Simulation summary

Calculations on rhombohedral At1 Ca2 O6 Rb1 (R-3) (keeping the RbSr2O6At lattice) with HISS+SOC yield a calculated E_g (direct) of 4.074 eV.
With HSE06, we obtain for trigonal Ga4 N1 P2 Sb1 (P3m1) (remark: without LO-TO splitting) a highest-frequency Γ mode without LO–TO splitting of 615 1/cm.
Calculations on Nb3Si5As (C2) with HISS yield a V/N of 14.5 A^3/atom.
Calculations on orthorhombic Si3 Ti2 V1 (Amm2) (under 4 GPa pressure) with r²SCAN+D3(BJ)-ATM yield a V/N of 13.4 A^3/atom.
Calculations on Ti3Te5Se (P31m) with r²SCAN+rVV10 yield a ΔH_f of -0.91 eV/atom.
With SevenNet-0 (machine-learned potential), we obtain for rhombohedral Ag3 K3 P2 (R-3m) a ΔH_f of -0.34 eV/atom.
Calculations on A15 trivanadium silicide (Pm-3n) (+1.6% strain along the [111] axis, no transverse cell relaxation) with HSE06 (remark: without LO-TO splitting) yield a highest-frequency Γ mode without LO–TO splitting of 343 1/cm.
Calculations on monoclinic Br3 Cl2 In2 Tl3 (Cm) with PET-MAD-S 1.6 (machine-learned potential) yield a ΔH_f of -1.01 eV/atom.
Calculations on A15 V3Ge (Pm-3n) with LDA yield a V/N of 12.7 A^3/atom. As measured, it has a volume of 13.61 Å³/atom (diffraction).
Calculations on tetragonal Ag1 Cu3 (I4/mmm) with HSEsol yield an electronic DOS in a window of about ±0.2 eV centered on the Fermi energy of 0.226 states/eV per atom and an average Fermi velocity of 13.87 10⁵ m/s.
With PET-OMAD-S (machine-learned potential), we obtain for Nb2Mo3 (R-3m) (at 2 GPa) (remark: without LO-TO splitting) a highest-frequency Γ mode without LO–TO splitting of 241 1/cm.
Calculations on hexagonal Al1 Ru1 Zr1 (P-62m) with SCAN+rVV10 yield an electronic DOS in a window of about ±0.2 eV centered on the Fermi energy of 0.684 states/eV per atom.